First-principles data

MgAl2O4 spinel (space group Fd-3m) by HSEsol → low-frequency dielectric constant 8; vs measured: static permittivity 7.9 (polycrystal, 96.6% dense, 295 K, Hakki-Coleman microwave resonator)
chalcopyrite ZnSnP₂ by HSEsol → highest Γ phonon frequency (with NAC) 374 cm⁻¹
CsCl-type YAu by MS2 → volume 23 A^3/atom; vs measured: volume 22.54 Å³/atom (diffraction)
K2O2 (space group Cmce) by B3LYP → length of lattice vector a 6.788 angstrom, lattice parameter b 7.060 angstrom, lattice constant c 6.550 angstrom; vs measured: a = 6.736, b = 7.001, c = 6.479 Å (diffraction, on the paper's own axes)
cerussite (PbCO3) (space group Pnma) by r2SCAN meta-GGA → volume 14 A^3/atom; vs measured: volume 13.54 Å³/atom (diffraction)
skutterudite CoP₃ by PBE0 → polycrystalline shear modulus G 136 GPa, isotropic Young's modulus 318 GPa, isotropic transverse contraction ratio 0.170, C11 354 GPa, C12 63.8 GPa, C13 63.8 GPa
Tm₂S₃ (space group #206) by revPBE+D3 → ΔHf -2.2 eV/atom
ZnWO4 (space group P2/c) by PBEsol, harmonic, on the crystal relaxed again in that → highest Γ phonon frequency (with NAC) 880 cm⁻¹